DFT results

- Co₅NiRu (Cm): PBEsol calculated VBM–CBM gap 0.0 eV
- HfRu2TiO8 (Pm), at 8 GPa: r2SCAN calculated VBM–CBM gap 0.0 eV
- Hf₂N₂O (Cmc2₁), at the lattice parameters of Ti₂N₂O: PBE (remark: doubtful) calculated VBM–CBM gap 0.9 eV
- Ge₄SSe₄Sn (C2/m): PBE0@PBE (remark: doubtful: the step to a band edge, which was taken from another method's bands, may not hold here) calculated VBM–CBM gap 0.0 eV
- C15 ZrCo2 (Fd-3m), no spin: rSCAN calculated VBM–CBM gap 0.0 eV
- NaSe₂Y (R-3m): PBE0@PBE calculated VBM–CBM gap 3.6 eV
- Ba2FeNbO6 (P4/mmm), at 7.5 GPa: HSE03 calculated VBM–CBM gap 0.0 eV
- O₈Ti₃Zr (Cmmm): PBE+U calculated VBM–CBM gap 2.4 eV
- GaAl5P6 (Cm): HSE06@PBE calculated VBM–CBM gap 2.3 eV
- rock-salt LiBr (Fm-3m): GW (G₀W₀@PBE) calculated VBM–CBM gap 7.4 eV; vs experiment: optical gap 7.2 eV (lowest absorption peak)
- Al₂Co (Fddd): PW91 calculated VBM–CBM gap 0.0 eV
- Al₂As₂GaP (I-4m2), +1% (001) biaxial strain: PBE+D3(BJ) calculated VBM–CBM gap 1.3 eV
- BiO₆Pb₂V (P4/mmm), at p = 6 GPa: PBEsol (remark: not the ground state) calculated VBM–CBM gap 0.0 eV
- SnGeSi2O8 (Cmm2), -1% uniaxial strain along [100]: PBE calculated VBM–CBM gap 2.2 eV
- δ3-MoN, -1.5% (0001) biaxial strain: revPBE calculated VBM–CBM gap 0.0 eV; vs experiment: unstrained MoN (hexagonal, ordered, P63mc): band gap 0 eV (a metal, no gap)
- Al2Ga2P3As (Pm), +0.8% uniaxial strain along [100]: HSE06@PBE calculated VBM–CBM gap 1.9 eV
- Ba₂LaO₆Ta (R-3), +2% (0001) biaxial strain: PBE calculated VBM–CBM gap 3.4 eV
- Ba₂O₉SrTi₃ (Cmmm): PBEsol calculated VBM–CBM gap 1.8 eV
- MoSi₈Ti₄W₃ (Pm), +1.6% (010) biaxial strain: LAK calculated VBM–CBM gap 0.0 eV
- Li₂P₃ (C2/m), at p = 1.5 GPa: PBE+D3(BJ) calculated VBM–CBM gap 0.8 eV
- CuSb4AlTe8 (C2/m), +2% uniaxial strain along [010], other dimensions held: rev-vdW-DF2 calculated VBM–CBM gap 0.0 eV
- CoFe₂Pd (P4/mmm), -4.5% (001) biaxial strain: vdW-DF-cx calculated VBM–CBM gap 0.0 eV
- FeLi₂O₃ (Cmc2₁), +2% (100) biaxial strain: LDA+U calculated VBM–CBM gap 0.8 eV
- layered LiNbO₂, biaxially strained by +2% in the (11-20) plane, cell otherwise fixed: GW (G₀W₀@PBE) calculated VBM–CBM gap 2.3 eV